Task: estimate the HSE06 result for Fr1 Sc1 Te2 [P6₃/mmc].
Answer: cell length a 4.358 Å, c 17.88 Å, calculated density 5.907 g/cm³ and mean nearest-neighbour (NN) spacing 3.187 Å

Task: estimate the r²SCAN result for Al2 Cu1 Ni1 Ru1 [I4mm] (+1.2% uniaxial deformation along [110]).
Answer: cell length a 2.978 Å, c 14.06 Å, calculated density 7.385 g/cm³, mean nearest-neighbour (NN) spacing 2.507 Å, shortest Ni–X distance (X in the first shell) 2.488 Å and longest Ni–X distance (X = first-shell neighbor) 2.978 Å

Task: estimate the r²SCAN result for Ba1 Cu2 O2 [I4₁/amd] (at a pressure of 3 GPa).
Answer: cell length a 5.625 Å, c 10.04 Å, calculated density 6.201 g/cm³, mean nearest-neighbour (NN) spacing 1.981 Å, shortest O–X distance (X in the first shell) 1.827 Å and longest O–X distance (X = first-shell neighbor) 1.827 Å
Measurements on Ba1 Cu2 O2 (I41/amd) at ambient pressure find a = 5.722, c = 10.064 Å (diffraction).

Task: estimate the r²SCAN result for Au1 Ba2 Cu1 [P4/mmm].
Answer: cell length a 3.967 Å, c 7.895 Å, calculated density 7.152 g/cm³ and mean nearest-neighbour (NN) spacing 3.427 Å

Task: estimate the r²SCAN result for rock-salt HfC.
Answer: cell length a 4.634 Å, calculated density 12.72 g/cm³, mean nearest-neighbour (NN) spacing 2.317 Å and C–neighbour distance averaged over the 6 closest atoms 2.317 Å
Experiment gives HfC (Fm-3m) a = 4.64 Å and a density of 12.76 g/cm³ (fcc).

Task: estimate the r²SCAN result for Cd5SSe3Te [R3m] (-1.2% uniaxial strain along [11-20]).
Answer: cell length a 4.364 Å, c 53.60 Å, calculated density 5.450 g/cm³, mean nearest-neighbour (NN) spacing 2.638 Å, shortest S–X distance (X in the first shell) 2.535 Å and longest S–X distance (X = first-shell neighbor) 2.614 Å

Q: What does r²SCAN give for Hf1 O4 Sn1 [Cmmm]?
A: The cell length a is 6.779 Å, the unit-cell edge length b is 6.831 Å, the c is 3.201 Å, the calculated density is 8.091 g/cm³, the mean nearest-neighbour (NN) spacing is 2.070 Å and the Hf–neighbour distance averaged over the 6 closest atoms is 2.083 Å.

Q: What does HSE06 give for ordered Sc₀.₅Al₀.₅N [P4/nmm]?
A: The cell length a is 3.074 Å, the c is 8.425 Å, the calculated density is 4.169 g/cm³, the mean nearest-neighbour (NN) spacing is 2.004 Å, the shortest Al–X distance (X in the first shell) is 1.920 Å and the longest Al–X distance (X = first-shell neighbor) is 2.174 Å.